According to B3LYP, BN (space group F-43m) (+3% biaxial strain in the (111) plane) has a calculated min. direct gap of 10.34 eV. When BN (hexagonal (h-BN), P63/mmc) is measured, the smallest direct gap is 6.45 eV (film, doped, 300 K, photocurrent excitation spectroscopy).
According to DFT-PBEsol, LiNbSe$_3$ (space group R$\bar{3}$c) (at 2 GPa) has a density of electronic states g(E) within roughly 0.2 eV on either side of the Fermi level of 0.155 states/eV per atom.
According to DFT-PBEsol, Li4SrSe2I2 (space group P4/mmm) has a lattice parameter along the a axis of 4.683 angstrom, a lattice parameter c of 11.25 angstrom, a calculated density of 3.548 g/cm³ and a mean nearest-neighbor separation of 2.678 angstrom.
At the PBE+D3(BJ) level, ordered AlTe$_{0.25}$Se$_{0.5}$S$_{0.25}$ (space group P3m1) shows a lowest Γ-point phonon frequency excluding acoustic modes (imaginary reported as negative) of 22.46 1/cm, a one-third of the trace of the high-frequency dielectric tensor of 7.091 and a static refractive index n(0) averaged over directions of 2.663.
According to DFT (LDA), ordered Mg$_{0.5}$Zn$_{0.5}$Te (space group P3m1) has a hole eff. mass (directional harmonic avg.) of 0.303 m0.
At the SevenNet-0 (machine-learned potential) level, Cd3Ag5 (space group Pm) (remark: without LO-TO splitting) shows a top zone-centre optical mode of 144 1/cm.
According to HSE06@PBE, cubic perovskite BiAlO$_3$ (at 2 GPa) has a calculated min. direct gap of 3.048 eV.
According to DFT-PBEsol, SnWO5 (space group I4mm) (at 10 GPa) has a lattice parameter along the a axis of 5.270 angstrom, a lattice parameter c of 8.596 angstrom, a calculated density of 5.321 g/cm³, a mean nearest-neighbor separation of 1.829 angstrom, a shortest Sn–neighbor distance in the first coordination shell of 1.939 angstrom and a maximum first-shell Sn–neighbour separation r$_{max}$ of 1.950 angstrom.
According to DFT-PBE, NaAlAsI (space group Fmmm) has a calculated min. direct gap of 1.347 eV.
At the DFT-PBE level, ordered Sn$_{0.5}$Ge$_{1.5}$SiN$_4$ (space group Pm) (+3% shear strain between [010] and [001]) shows a conduction-band effective mass of 0.29 m0.
According to DFT-PBE, SnSi5 (space group I-4m2) has a hole eff. mass (directional harmonic avg.) of 0.180 m0, a G$_H$ of 51.31 GPa, an aggregate Young's modulus Y (VRH) of 125.6 GPa, an elastic stiffness coefficient c$_{11}$ of 152.5 GPa and an elastic stiffness coefficient c$_{12}$ of 25.45 GPa.
According to PBE+U, Li4NbNi3O8 (space group R-3m) has a volume of 9.4 Å3/atom.
According to DFT-r2SCAN, AlSb (space group Cm) (started as Cm) (remark: doubtful: it includes the strain energy of another functional's geometry) has a relative energy vs. the P1 polymorph of -5.43 meV atom⁻¹.
According to DFT-PBEsol, beta-Nb$_2$N (space group P$\bar{3}$1m) (remark: doubtful) has an E$_f$ of -1.10 eV/atom. As measured, Nb2N (P-31m) has a formation enthalpy of -255.6 kJ/mol (298.15 K, combustion bomb calorimetry).
At the revTPSS level, a 2D form of ordered GeS$_{1.5}$Se$_{0.5}$ (remark: doubtful) shows an electron affinity (EA) of 5.63 eV.
According to DFT-PBE, TiVI$_6$ (space group P$\bar{3}$1m) (+1% uniaxial strain along [0001], other dimensions held) has a density of electronic states g(E) within roughly 0.2 eV on either side of the Fermi level of 0.558 states/eV per atom, a spin polarisation near the Fermi level of 53.38 % and a largest local spin magnetic moment μ$_{spin}$ of 2.078 μB.